DFT results

1. Br6 Cr1 Ru1 [P2/m, #10]: r2SCAN+U+rVV10 volume per atom 26.6 Å^3/atom
2. Cd2 Mg1 Pt4 Zn1 [P4/mmm, #123]: DFT (r2SCAN) volume per atom 15.8 Å^3/atom
3. Cd1 Li1 P1 [R3̄m, #166]: DFT (r2SCAN) volume per atom 19.1 Å^3/atom
4. Bi1 F1 O1 Pb1 S1 [Pnma, #62]: r2SCAN+rVV10 volume per atom 19.3 Å^3/atom
5. Eu3(PO4)2 [P-3]: r2SCAN+rVV10 volume per atom 16.4 Å^3/atom
6. La1 O6 Ta2 [P4/mmm, #123]: DFT (PBE) volume per atom 14.2 Å^3/atom
7. NbO₂ (niobium(IV) oxide) [P2₁/c, #14]: r2SCAN+D4 volume per atom 11.7 Å^3/atom; vs lab value: NbO2 (I41/a): volume = 11.72 Å³/atom (diffraction)
8. Bi₂O₂S (bismuth oxysulphide) [R3̄, #148]: r2SCAN+D4 volume per atom 19.7 Å^3/atom
9. Cu1 S2 Ta1 [P6₃mc, #186]: DFT (PBE) volume per atom 16.4 Å^3/atom
10. Sr2MnCrO6 [P4/mmm]: r2SCAN+U volume per atom 11.1 Å^3/atom
11. NaAgMoO4 [Cmcm]: DFT (r2SCAN) volume per atom 14.8 Å^3/atom
12. Ni2In-type MnCoSi [P63/mmc]: DFT (r2SCAN) volume per atom 11.8 Å^3/atom; vs lab value: MnCoSi (Pnma): volume = 12.27 Å³/atom (diffraction)
13. CuHgTeI [Pmc21]: r2SCAN+rVV10 volume per atom 30.6 Å^3/atom
14. CoF4 [Cmce]: DFT (r2SCAN) volume per atom 12.4 Å^3/atom
15. Ni2 O5 Sr2 [Pbam, #55]: DFT (r2SCAN) volume per atom 12.1 Å^3/atom
16. ZnThSnBr8 [I-4]: DFT (r2SCAN) volume per atom 31.5 Å^3/atom
17. As1 F4 K1 [P2₁, #4]: DFT (r2SCAN) volume per atom 16.7 Å^3/atom
18. Au6 In1 Y1 [Pmm2, #25]: DFT (PBE) volume per atom 19.5 Å^3/atom
19. Mn4 Si1 [C2/m, #12]: DFT (r2SCAN) volume per atom 13.1 Å^3/atom
20. C3 Ru1 Ta4 [R3̄m, #166]: DFT (r2SCAN) volume per atom 12.5 Å^3/atom
21. Ca1 Pb1 Sr1 [F4̄3m, #216]: hybrid DFT (HSE06) volume per atom 40.2 Å^3/atom; vs lab value: Ca1 Pb1 Sr1 (Pnma): volume = 35.84 Å³/atom (diffraction)
22. Ba2MnO3 [C2221]: r2SCANh volume per atom 17.5 Å^3/atom; vs lab value: Ba2MnO3 (Cc): volume = 17.88 Å³/atom (diffraction)
23. Ca2 Rh3 Sc1 [R3̄m, #166]: DFT (PBE) volume per atom 19.5 Å^3/atom
24. Be1 O3 Si1 [Cc, #9]: DFT (r2SCAN) volume per atom 10.5 Å^3/atom
25. Pt2InPb2 [P63/mmc]: DFT (r2SCAN) volume per atom 23.4 Å^3/atom
26. Eu2 Ga1 O4 [I4/mmm, #139]: DFT (r2SCAN) volume per atom 12.7 Å^3/atom
27. RaPbSe2 [R-3m]: r2SCANh volume per atom 34.5 Å^3/atom
28. ordered AsSe₀.₅S₀.₅ [C2/c, #15]: r2SCAN+rVV10 volume per atom 26.1 Å^3/atom
29. Mg2 Ni3 O5 [C2/m, #12]: DFT (r2SCAN) volume per atom 9.2 Å^3/atom
30. H4 Na8 O7 [C2/m, #12]: r2SCAN+rVV10 volume per atom 11.2 Å^3/atom
31. Bi1 H1 O6 Se2 [Cmc2₁, #36]: r2SCAN+D4 volume per atom 16.7 Å^3/atom
32. Gd1 Rb1 Te4 [P4/nbm, #125]: r2SCAN+rVV10 volume per atom 35.4 Å^3/atom; vs lab value: volume = 35.29 Å³/atom (diffraction)